1. InCuH$_2$O$_2$ (P-4m2, no. 115): MACE-MPA-0 (machine-learned potential) (remark: without LO-TO splitting) maximum zone-center phonon frequency (no LO-TO splitting) 3399 1/cm
2. SnPb$_5$Si$_2$ (P3m1, no. 156), at 3 GPa: GGA-PBE ΔV/V -7.695 %
3. B2 potassium chloride (Pm-3m, no. 221): B3PW91 theoretical minimum direct band gap 7.044 eV [measured: KCl (rock-salt, Fm-3m): band gap 8.5 eV (approximate)]
4. GeBi$_2$Sb$_2$Te$_7$ (P-3m1, no. 164), +1.5% uniaxial strain along [11-20]: LDA strain-induced change in total energy 1.328 meV atom⁻¹, σ (uniaxial, tension positive) 0.897 GPa
5. Re2WMoTe8 (Pm), at 3 GPa: PBE+D3(BJ) longest Te–neighbour distance in the first coordination sphere 2.794 Å, ΔV/V -5.450 %
6. NaLiTaNbO$_6$ (R3, no. 146), -0.75% biaxial strain in the (0001) plane: GGA-PBE orientationally averaged effective hole mass (harmonic average) 2.404 m_0
7. InGaP2 (P3m1): GW (G0W0 from PBE) theoretical minimum direct band gap 1.030 eV [measured: InGaP2 (alloy, F-43m): band gap 1.9 eV (295 K)]
8. MnGa2SiO6 (P-6m2): LDA total magnetic moment per atom 0.42 Bohr magnetons per atom
9. Li$_2$MgHg (Fm-3m, no. 225): LDA V/N 16.5 Å³/atom
10. Zr3VC4 (Pm-3m): r²SCAN density of electronic states g(E) within roughly 0.2 eV on either side of the Fermi level 0.327 states/eV per atom, shear modulus (VRH average) 175.1 GPa, modulus of elasticity (Hill average) 421.7 GPa, stiffness matrix element C11 484.8 GPa, stiffness matrix element C12 114.0 GPa, stiffness matrix element C44 168.6 GPa
11. aluminum tantalate (AlTaO$_4$) (P-4m2, no. 115), at 16 GPa: GGA-PBE ΔV/V -7.153 %
12. ZrHfSiGe (Pmmm), on the lattice of ZrTiSiGe: r²SCAN mean nearest-neighbour distance 2.685 Å, mean bond length between the Hf site and its 12 nearest neighbours 2.922 Å
13. GST124 (GeSb$_2$Te$_4$) (I-4m2, no. 119), at 1.5 GPa: GGA-PBEsol V/N 29.8 Å³/atom
14. Li$_2$ZrTeO$_6$ (R3, no. 146), -0.8% biaxial strain in the (0001) plane: GGA-PBE unit cell dimension a 5.182 Å, c 14.10 Å, ρ$_{calc}$ 4.992 g/cc, mean nearest-neighbour distance 1.966 Å, shortest Li–X distance (X in the first shell) 1.991 Å, longest Li–neighbour distance in the first coordination sphere 1.999 Å [measured: unstrained Li2ZrTeO6 (R3): a = 5.172, c = 13.847 Å (diffraction)]
15. barium titanate (BaTiO$_3$) (Amm2, no. 38), -2.4% biaxial strain in the (001) plane, other dimensions held: GW (G0W0 from PBE) (remark: doubtful: the step to a band edge, which was taken from another method's bands, may not hold here) theoretical electronic band gap 3.53 eV [measured: BaTiO3 (P4mm): band gap 3.3 eV (n-type)]
16. B1 cadmium selenide: r2SCAN+rVV10 (remark: doubtful) density of electronic states g(E) within roughly 0.2 eV on either side of the Fermi level 0.066 states/eV per atom
17. InGa$_3$N$_4$ (Amm2, no. 38), -1% biaxial strain in the (010) plane: GLLB-SC orientationally averaged effective hole mass (harmonic average) 0.361 m_0
18. GaBi (P4/mmm): SCAN (remark: doubtful: it relaxed to a cell whose proportions differ from the given one's by over 8%) V/N 25.3 Å³/atom
19. Pd$_4$Al$_3$Ga (R3, no. 146): SCAN density of electronic states g(E) within roughly 0.2 eV on either side of the Fermi level 0.230 states/eV per atom
20. Sc2InN3 (Immm), +2.25% shear strain between [100] and [010]: PET-OMAD-S (machine-learned potential) (remark: without LO-TO splitting) maximum zone-center phonon frequency (no LO-TO splitting) 543 1/cm
21. Sr$_3$HfTi$_2$O$_9$ (P4/mmm, no. 123), +1% biaxial strain in the (100) plane: GGA-PBEsol orientationally averaged effective hole mass (harmonic average) 1.751 m_0, strain-induced change in total energy 2.832 meV atom⁻¹, mean in-plane normal stress in the tension-positive convention 3.817 GPa
22. cinnabar-type mercury selenide (P3$_2$21, no. 154), -1% biaxial strain in the (0001) plane: r2SCAN+D3(BJ) theoretical minimum direct band gap 0.810 eV [measured: unstrained HgSe (F-43m): band gap 0.0 eV (zero-gap material)]
23. InAlN$_2$ (P3m1, no. 156), at 5 GPa: PBE+D3(BJ) V/N 12.6 Å³/atom
24. delta′-niobium nitride (P6$_3$/mmc, no. 194): optB88-vdW density of electronic states g(E) within roughly 0.2 eV on either side of the Fermi level 0.201 states/eV per atom, average electron speed at the Fermi level 4.371 10⁵ m/s
25. Pt$_2$Pd$_2$GeSi$_3$ (Pm, no. 6): PET-OMAD-S (machine-learned potential) V/N 15.0 Å³/atom
26. TaNbN$_2$ (P-6m2, no. 187): PET-MAD-S 1.6 (machine-learned potential) minimum optical phonon frequency ω$_{min}$ at the Γ point (imaginary modes negative) 172.3 1/cm
27. In4Ga3As7 (R3m), R3m order with 14% unlike pairs: GGA-PBE total energy minus that of the R3m configuration in which 29% of pairs are unlike -0.398 meV atom⁻¹
28. MnZnTe$_2$ (P-4m2, no. 115): GGA-PBEsol (remark: not the ground state) total magnetic moment per atom 1.24 Bohr magnetons per atom
29. titanium dioxide-II (Pbcn, no. 60), -0.5% uniaxial strain along [001]: LDA unit cell dimension a 4.515 Å, b-axis lattice constant 5.451 Å, c 4.830 Å, ρ$_{calc}$ 4.463 g/cc, mean nearest-neighbour distance 1.862 Å, shortest O–X distance (X in the first shell) 1.862 Å [measured: TiO2 (Pbcn): a = 4.531, b = 5.501, c = 4.906 Å (powder, on the paper's own axes); unstrained TiO2 (columbite TiO2-II, Pbcn): density 4.33 g/cm³]
30. AlB2-type VB2 (P6/mmm): GGA-PBE density of electronic states g(E) within roughly 0.2 eV on either side of the Fermi level 0.411 states/eV per atom, average electron speed at the Fermi level 4.820 10⁵ m/s, shear modulus (VRH average) 240.7 GPa, modulus of elasticity (Hill average) 563.0 GPa, stiffness matrix element C11 680.5 GPa, stiffness matrix element C12 121.9 GPa [measured: Young's modulus 510 GPa]
31. HfNb$_2$N$_3$ (P2/m, no. 10): AM05 (remark: doubtful: it includes the strain energy of another functional's geometry) ΔH$_f$ -1.33 eV atom⁻¹
32. potassium iodate (KIO$_3$) (P1, no. 1): r²SCAN unit cell dimension a 7.674 Å, b-axis lattice constant 7.687 Å, c 7.700 Å, ρ$_{calc}$ 4.042 g/cc, smallest separation between any potassium atom and another atom 2.736 Å [measured: a = 7.744, b = 7.718, c = 7.733 Å (on the paper's own axes), density 3.9 g/cm³ (293 to 298 K)]